Calculated properties

Au2 Zr1 [#139]
functional: LAK
net magnetic moment: 0.12 μB per atom

C15 GdRh2
functional: rev-vdW-DF2
net magnetic moment: 2.33 μB per atom
observed: net moment 2.33 μB/atom (roughly, by magnetic measurements)

CePt [Cmcm]
functional: HSE06
net magnetic moment: 0.55 μB per atom

B2 YIr
functional: B3LYP
remark: in its own antiferromagnetic order
net magnetic moment: 0.00 μB per atom